Computed values

PBEsol run on layered hexagonal (held flat) AlN with B on 12.5% of the cation sites, stress-free, one quasi-random Al42B6N48 cell (remark: not checked against measurements) finished: lattice constant a = 3.168 Å, lattice constant c = 4.393 Å
PBEsol run on polar orthorhombic (Pca21) ZrO2 with In on 6.25% of the cation sites and compensating vacancies on 1.56% of the O sites, stress-free, one quasi-random Zr30In2O63 cell (remark: not checked against measurements) finished: lattice constant a = 5.257 Å, lattice constant b = 5.060 Å, lattice constant c = 5.089 Å
r²SCAN+rVV10 run on wurtzite ZnO with Mg on 50% of the cation sites, (0001) film at +2% biaxial strain, one quasi-random Zn24Mg24O48 cell (remark: not checked against measurements) finished: lattice constant a = 3.312 Å, lattice constant c = 4.993 Å
LDA run on (Be, O)-codoped zb-AlN (Be on 4.17% of cation sites, O on 4.17% of anion sites), fully relaxed Al46Be2N46O2 supercell, one special quasi-random structure (remark: not checked against measurements) finished: lattice constant a = 4.328 Å
PBEsol run on Li2AuIn (F-43m) finished: lattice constant a = 6.436 Å; vs experimental value: a = 6.466 Å (diffraction)
r²SCAN+rVV10 run on cell of 16 MgO formula units in the NaCl structure with 8 Ca substituting for Mg, one SQS supercell relaxed to zero stress, P1 symmetry, pseudocubic a ≤ b ≤ c (remark: not checked against measurements) finished: lattice constant a = 4.514 Å, lattice constant b = 4.515 Å, lattice constant c = 4.516 Å, volume per formula unit = 23.01 Å³, largest deviation of a cell angle from 90° = 0.3 degrees
r2SCAN run on layered hexagonal phase of ZnO with a magnesium cation fraction of 75%, constrained to stay flat, fully relaxed Mg36Zn12O48 supercell, one special quasi-random structure (remark: not checked against measurements) finished: lattice constant a = 3.475 Å, lattice constant c = 4.234 Å
PBEsol run on Cd-substituted polar orthorhombic ZrO2 with Cd on 9.38% of cation sites and 4.69% of the O sites vacant to compensate it, fully relaxed Zr29Cd3O61 supercell, one special quasi-random structure (remark: not checked against measurements; the polar phase is strongly distorted) finished: lattice constant a = 5.227 Å, lattice constant b = 5.075 Å, lattice constant c = 5.127 Å
PBEsol run on wurtzite Ga0.75Sc0.25N alloyed with Y at 12.5% of the cation sites, fully relaxed Ga30Sc12Y6N48 supercell, one special quasi-random structure (remark: not checked against measurements) finished: lattice constant a = 3.362 Å, lattice constant c = 5.180 Å
LDA run on Y-substituted polar orthorhombic ZrO2 with Y on 12.5% of cation sites and 3.12% of the O sites vacant to compensate it, (111) layer biaxially strained by 0%, one Zr28Y4O62 quasirandom cell, no configurational averaging (remark: not checked against measurements; a more distorted form of the stress-free polar phase is lower) finished: lattice constant a = 5.217 Å, lattice constant b = 5.061 Å, lattice constant c = 5.108 Å
PBEsol run on rutile-type TiO2 with 1 Si substituted for Ti per 8 formula units, (101) film commensurately strained to RuO2, P-1 symmetry, axes in the ideal rutile setting (remark: not checked against measurements) finished: lattice constant a = 4.588 Å, lattice constant b = 4.466 Å, lattice constant c = 2.920 Å, volume per formula unit = 29.92 Å³, largest deviation of a cell angle from 90° = 0.3 degrees
LDA run on o-Hf0.5Zr0.5O2 (Pca2₁, polar) with 1.56% of O sites vacant and uncompensated, (001) layer biaxially strained by 0%, one Hf16Zr16O63 quasirandom cell, no configurational averaging (remark: not checked against measurements) finished: lattice constant a = 5.197 Å, lattice constant b = 4.997 Å, lattice constant c = 5.004 Å
r²SCAN+rVV10 run on polar orthorhombic ZrO2 (space group Pca2₁), (111) thin film under +2% biaxial strain (remark: not checked against measurements) finished: lattice constant a = 5.321 Å, lattice constant b = 5.101 Å, lattice constant c = 5.115 Å
LDA run on (Y + Cl)-doped rutile TiO2 (8-f.u. cell, 1 Ti replaced with Y, 1 O replaced with Cl), lowest-energy arrangement identified, zero stress, space group Cm (No. 8), axes of the ideal rutile cell with a ≤ b (remark: not checked against measurements) finished: lattice constant a = 4.734 Å, lattice constant b = 4.738 Å, lattice constant c = 3.014 Å, volume per formula unit = 33.67 Å³, largest deviation of a cell angle from 90° = 5.1 degrees
PBEsol run on MnP-type iridium monosilicide (remark: the lattice has imaginary phonons at 295 K in one or more functionals) finished: lattice constant a = 5.5329 Å, lattice constant b = 3.2251 Å, lattice constant c = 6.2723 Å; vs experimental value: a = 5.558, b = 3.211, c = 6.273 Å (diffraction, on the paper's own axes)
r²SCAN+rVV10 run on layered hexagonal phase of AlN with an indium cation fraction of 4.17%, constrained to stay flat, fully relaxed Al46In2N48 supercell, one special quasi-random structure (remark: not checked against measurements) finished: lattice constant a = 3.306 Å, lattice constant c = 4.183 Å